pyrite-type PdSb<sub>2</sub> by r2SCAN meta-GGA (remark: doubtful) -> electronic DOS in a window of about ±0.4 eV centered on the Fermi energy 0.250 states/eV per atom
antiperovskite Mn<sub>3</sub>ZnC, AFM stacking of FM (111) layers by DFT (PBE) -> electronic DOS in a window of about ±0.4 eV centered on the Fermi energy 0.907 states/eV per atom, max. atomic spin moment m<sub>s</sub> 1.850 μ_B, ΔE vs. FM start 40.70 meV per Mn atom [lab value: Mn3ZnC (Pm-3m): ordered moment 1.3 μB (powder, for Mn, 295 K, neutron diffraction)]
Te [C2/m] by r²SCAN+D3(BJ) (remark: doubtful: it relaxed to a cell whose proportions differ from the given one's by over 8%) -> electronic DOS in a window of about ±0.4 eV centered on the Fermi energy 0.288 states/eV per atom, energy relative to the Pm-3m phase -2.90 meV atom⁻¹
orthorhombic NiSi [#62] by DFT (PBEsol) -> electronic DOS in a window of about ±0.4 eV centered on the Fermi energy 0.266 states/eV per atom
ZrNbCN [#123], 67% unlike-species pairs, P4/mmm ordering by r²SCAN+D3(BJ)-ATM -> electronic DOS in a window of about ±0.4 eV centered on the Fermi energy 0.354 states/eV per atom, energy relative to the P4mm ordering with 17% unlike pairs 30.21 meV atom⁻¹
Mg<sub>2</sub>VO<sub>4</sub> [#227], ferromagnetic configuration by LAK (remark: doubtful: the average over energy may be far from the value at the Fermi level itself, and can even change the other way) -> electronic DOS in a window of about ±0.4 eV centered on the Fermi energy 0.365 states/eV per atom
Sb<sub>4</sub>P<sub>3</sub>I<sub>3</sub> [#6] by DFT (PBEsol) (remark: doubtful) -> electronic DOS in a window of about ±0.4 eV centered on the Fermi energy 0.249 states/eV per atom
SbVS4 [P-6m2], spins ferromagnetic by PBE+D3(BJ) -> electronic DOS in a window of about ±0.4 eV centered on the Fermi energy 0.503 states/eV per atom, near-E<sub>F</sub> spin polarization -17.01 %, max. atomic spin moment m<sub>s</sub> 0.786 μ_B
TiTaSi<sub>4</sub> [#11] by DFT (PBE) -> electronic DOS in a window of about ±0.4 eV centered on the Fermi energy 0.414 states/eV per atom
NbMo3Se8 [Pmm2] by r²SCAN+D3(BJ) -> electronic DOS in a window of about ±0.4 eV centered on the Fermi energy 0.257 states/eV per atom
Nb<sub>2</sub>WMoSe<sub>8</sub> [#25], +1% equibiaxial strain in (010) by r²SCAN+D3(BJ) -> electronic DOS in a window of about ±0.4 eV centered on the Fermi energy 0.482 states/eV per atom
WMo2SnSe8 [P-6m2] by DFT (PBEsol) -> electronic DOS in a window of about ±0.4 eV centered on the Fermi energy 0.194 states/eV per atom
Mo<sub>3</sub>VS<sub>8</sub> [#187] by DFT (PBEsol) -> electronic DOS in a window of about ±0.4 eV centered on the Fermi energy 0.168 states/eV per atom, near-E<sub>F</sub> spin polarization -17.63 %, max. atomic spin moment m<sub>s</sub> 0.685 μ_B
Ta3NbS8 [Pmm2], +0.5% biaxial strain in the (010) plane by PBE+D3(BJ) (remark: doubtful) -> electronic DOS in a window of about ±0.4 eV centered on the Fermi energy 0.628 states/eV per atom
Ti<sub>3</sub>NbAl<sub>2</sub>C<sub>2</sub> [#164], 0% unlike-species pairs, P-3m1 ordering by DFT (PBE) -> electronic DOS in a window of about ±0.4 eV centered on the Fermi energy 0.354 states/eV per atom
Hf<sub>3</sub>NbO<sub>8</sub> [#38], +0.75% equibiaxial strain in (001) by WC (remark: doubtful) -> electronic DOS in a window of about ±0.4 eV centered on the Fermi energy 0.311 states/eV per atom